First-principles data

With DFT (r2SCAN), we obtain for RbAlF4 (space group P4/mbm) a volume of 14 Å³/atom. As measured, it has a volume of 13.75 Å³/atom (diffraction).